Simulation summary

crystal & space group & system & functional & remark & result & measured \\
\hline
Al$_2$NP & P3m1 & -1% biaxial strain in the (0001) plane & B3LYP & - & theoretical E$_g$ 0.85 eV & - \\
GaS & - & sheet & PBEsol & - & average two-dimensional elastic modulus E$_{2D}$ 81.65 N/m & - \\
FeCo7 & P4/mmm & +3.38% shear strain between [110] and [001] & PBE & - & avg. NN distance r$_{NN}$ 2.445 Å; shortest Co–X distance (X in the first shell) 2.431 Å; largest Co–ligand distance in the first coordination shell 2.619 Å & - \\
lutetium orthoniobate & P2$_1$ & - & PBEsol & - & avg. NN distance at the Lu site (6 neighbors) 2.227 Å & - \\
elemental antimony & Fm$\bar{3}$m & - & LDA (VWN) & - & theoretical E$_g$ 0.00 eV & Sb (amorphous): band gap 0.1 eV \\
K$_4$Na$_4$SiGe$_3$As$_8$ & C2 & -3.6% biaxial strain in the (001) plane & revPBE & doubtful & directional harmonic mean hole mass ⟨1/m$_h$*⟩⁻¹ 1.199 mₑ & - \\
Ga$_2$PSb & P$\bar{4}$m2 & P-4m2 order with 17% unlike pairs & PBEsol & - & volume 24.0 A^3/atom & - \\
Sc$_2$InAlN$_4$ & Pmmm & -1.5% biaxial strain in the (001) plane & PET-OMat-S (machine-learned potential) & - & volume 11.0 A^3/atom & - \\
AlGa$_3$Sb$_4$ & P$\bar{4}$3m & +2.4% uniaxial strain along [111], other dimensions held & PET-MAD-S 1.6+D3(BJ) (machine-learned potential) & - & elastic strain energy 5.194 meV atom⁻¹; uniaxial stress (tension positive) 2.352 GPa & - \\
IrRu$_3$Si$_4$ & Pm & - & PBEsol & doubtful: it includes the strain energy of another functional's geometry & ΔE$_f$ -0.64 eV per atom & - \\
elemental cerium & Im$\bar{3}$m & - & PET-OMat-S (machine-learned potential) & - & ΔE vs. FCC 260.9 meV atom⁻¹ & - \\
WMo & Cmme & +2% biaxial strain in the (010) plane, other dimensions held & EAM (force field) & - & elastic strain energy 24.85 meV atom⁻¹; mean in-plane stress σ$_∥$ (positive = tensile) 11.96 GPa & - \\
wurtzite cadmium monosulfide & - & - & LDA (VWN) & - & theoretical E$_g$ 0.92 eV & band gap 2.45 eV (298 K) \\
Ge$_3$SnI$_8$ & P3m1 & - & rev-vdW-DF2 & - & ΔE$_f$ -0.69 eV per atom & - \\
ZnCd$_3$Se$_4$ & P$\bar{4}$3m & - & AM05 & - & theoretical lowest direct band-gap energy E$_{dir}$ 0.583 eV & - \\
RuTa$_2$NbO$_8$ & Cmmm & on the lattice of RuIr2NbO8 & PBEsol & - & near-Fermi-level density of states (DOS, window half-width ≈ 0.4 eV) 0.319 states/eV per atom & - \\
InGaAs$_2$ & Cm & - & PBE & - & shortest As–X distance (X in the first shell) 2.473 Å; largest As–ligand distance in the first coordination shell 2.688 Å & - \\
layered perovskite Li$_2$SrTa$_2$O$_7$ & I4/mmm & - & PBEsol & - & theoretical lowest direct band-gap energy E$_{dir}$ 2.530 eV & Li2SrTa2O7 (Cmcm): optical gap 3.9 eV (roughly, at an unstated temperature, by diffuse reflectance, on a powder) \\
SnGe & I$\bar{4}$m2 & +1.6% biaxial strain in the (001) plane & LDA & - & near-Fermi-level density of states (DOS, window half-width ≈ 0.2 eV) 0.131 states/eV per atom & - \\
Fe2CoNi & P-6m2 & - & PET-OMat-S (machine-learned potential) & - & volume 10.2 A^3/atom & - \\
HfZrN$_2$ & P$\bar{6}$m2 & +2.4% biaxial strain in the (0001) plane, other dimensions held & LDA & doubtful & average v$_F$ 4.502 10⁵ m/s & - \\
TaWSe$_4$ & - & 2D form, on the lattice of TaWS4 & PBEsol & - & near-Fermi-level density of states (DOS, window half-width ≈ 0.2 eV) 0.666 states/eV per atom & - \\
CoNiSbI & P3m1 & - & rev-vdW-DF2 & - & volume 22.4 A^3/atom & - \\
Pb3S2Se & P-3m1 & -0.75% uniaxial strain along [0001] & PBEsol & without LO-TO splitting & highest phonon wavenumber at q = 0 (without LO–TO splitting) 228 1/cm & - \\
Ta$_3$NbC$_4$ & C2/m & - & r2SCAN & - & shortest Ta–X distance (X in the first shell) 2.225 Å; largest Ta–ligand distance in the first coordination shell 2.234 Å & - \\
wurtzite zinc monosulfide & - & +3% uniaxial strain along [1-100], other dimensions held & PBE & - & theoretical E$_g$ 1.91 eV & unstrained ZnS (2H, P63mc): band gap 3.91 eV (2 K, gap at Gamma) \\
Co$_2$NiCu$_3$ & P$\bar{3}$m1 & - & EAM (force field) & - & volume 11.4 A^3/atom & - \\
alumotantite (aluminum orthotantalate) & - & -0.8% biaxial strain in the (010) plane & PBEsol & - & cell length a 4.436 Å; b-axis lattice constant 11.37 Å; c-axis length 4.725 Å; ρ$_{calc}$ 7.581 g/cc; avg. NN distance r$_{NN}$ 1.881 Å; shortest Al–X distance (X in the first shell) 1.865 Å & AlTaO4 (Pbcn): a = 4.473, b = 11.308, c = 4.775 Å (diffraction, on the paper's own axes); unstrained AlTaO4 (alumotantite, Pbcn): density 7.47 g/cm³ \\
Ga$_2$AsSb & Cm & on the lattice of Al2AsSb & PBE & - & near-Fermi-level density of states (DOS, window half-width ≈ 0.2 eV) 0.343 states/eV per atom & - \\
CaHgH3 & R3c & - & PBE+D3(BJ) & - & near-Fermi-level density of states (DOS, window half-width ≈ 0.2 eV) 0.181 states/eV per atom & - \\
Ti$_2$V$_2$Si$_3$Pd & Pm & +2% uniaxial strain along [001], other dimensions held & AM05 & - & theoretical E$_g$ 0.00 eV & - \\
L11 CuPt & R-3m & - & PBE & - & ΔE$_f$ -0.16 eV per atom & - \\